Computed values

Sn2SrSe3 (Pmc21) by HSE → computed direct gap E_g,dir 0.690 eV
(100)-oriented GaIn4As2Sb3 surface (Imm2), 6.7 Å thick film by mTASK → computed direct gap E_g,dir 1.179 eV
(010)-oriented double perovskite ZrLa2MgO6 surface, 11.5 Å thick film by r2SCAN+D3(BJ) → computed direct gap E_g,dir 4.051 eV
(100)-oriented CdPb4S5 surface (Immm), 8.2 Å thick film by HSE → computed direct gap E_g,dir 2.128 eV
SnSSe (P2/m), ultrathin sheet, thickness of 2 layers by HSE06+D3 → computed direct gap E_g,dir 1.776 eV
(110)-oriented AuK5Cl4 surface (C2/m), 12.6 Å thick film by r²SCAN → computed direct gap E_g,dir 3.899 eV
(001)-oriented K2RbH2F surface (I4/mmm), 8.4 Å thick film by HSE → computed direct gap E_g,dir 4.746 eV
(010)-oriented Al3Ga3Sb2PAs3 surface (Cm), 18.4 Å thick film by GGA-PBEsol → computed direct gap E_g,dir 0.943 eV
(100)-oriented stannite CdAg2GeSe4 surface, 11.7 Å thick film by GGA-PBEsol → computed direct gap E_g,dir 0.975 eV
HfSTe (P3m1), ultrathin sheet, 1L by HSE12s → computed direct gap E_g,dir 1.247 eV
(100)-oriented Ag2S3 surface (Fdd2), 15.0 Å thick film by HSE → computed direct gap E_g,dir 1.869 eV
Cu2SnS2Se (Cmc21), (110) surface, 5.8 Å film by HSE → computed direct gap E_g,dir 1.641 eV
(010)-oriented monoclinic Cu2SiS3 surface (Cc), 11.0 Å thick film by HSE → computed direct gap E_g,dir 2.107 eV; vs measured: bulk Cu2SiS3 (Cc): band gap 2.56 eV (powder)
(010)-oriented ZrIn2Te3 surface (C2/m), 12.8 Å thick film by HSE → computed direct gap E_g,dir 0.748 eV
BaCu2Sb2Se6 (P-1) by HISS → computed direct gap E_g,dir 1.663 eV
(100)-oriented ZnCd2SeTe2 surface (Cmc21), 13.2 Å thick film by sX-LDA → computed direct gap E_g,dir 1.944 eV
(110)-oriented PbSrSe2 surface (P4/mmm), 18.4 Å thick film by HISS+SOC → computed direct gap E_g,dir 0.985 eV
(11-20)-oriented BeSrAsH surface (P3m1), 7.9 Å thick film by HSE → computed direct gap E_g,dir 2.365 eV
(110)-oriented WNbO4 surface (I41md), 9.8 Å thick film by HSE (remark: doubtful) → computed direct gap E_g,dir 0.319 eV
ScNbO4 (C2/m), (110) surface, 3.7 Å film by HISS+SOC → computed direct gap E_g,dir 6.525 eV; vs measured: bulk ScNbO4 (monoclinic wolframite-type, P2/c): band gap 4.8 eV (powder, UV-vis diffuse reflectance)
(001)-oriented TiAl2PbO6 surface (C2/c), 5.5 Å thick film by vdW-DF-C09 → computed direct gap E_g,dir 3.116 eV
CoCl3 (P-31m), ultrathin sheet, thickness of 2 layers by HSE → computed direct gap E_g,dir 3.474 eV
BaGaSnH (P3m1), (11-20) surface, 9.0 Å film by GGA-PBEsol → computed direct gap E_g,dir 0.455 eV
(11-20)-oriented PbRaTeO6 surface (P312), 8.3 Å thick film by HSE → computed direct gap E_g,dir 3.121 eV
W2Nb2O11 (R-3m), ultrathin sheet, thickness of 2 layers by EV93 → computed direct gap E_g,dir 2.611 eV
(10-10)-oriented Ga3As2Sb surface (P31m), 18.5 Å thick film by r²SCAN → computed direct gap E_g,dir 0.784 eV
(010)-oriented In3ScS6 surface (P21/m), 5.7 Å thick film by r2SCAN+D3(BJ)-ATM → computed direct gap E_g,dir 1.568 eV
Al3BP3As (Pmm2) by N12-SX → computed direct gap E_g,dir 1.399 eV
(001)-oriented K2SbBr5 surface (C2), 15.7 Å thick film by HISS → computed direct gap E_g,dir 2.436 eV
Sr2TiO3F2 (P4/nmm), (100) surface, 3.8 Å film by HSE12s → computed direct gap E_g,dir 5.785 eV
(001)-oriented Cs2Po5 surface (C2/m), 15.9 Å thick film by HSEsol → computed direct gap E_g,dir 0.431 eV
(100)-oriented ordered ZnS0.6Se0.4 surface (Imm2), 5.8 Å thick film by HSE → computed direct gap E_g,dir 3.362 eV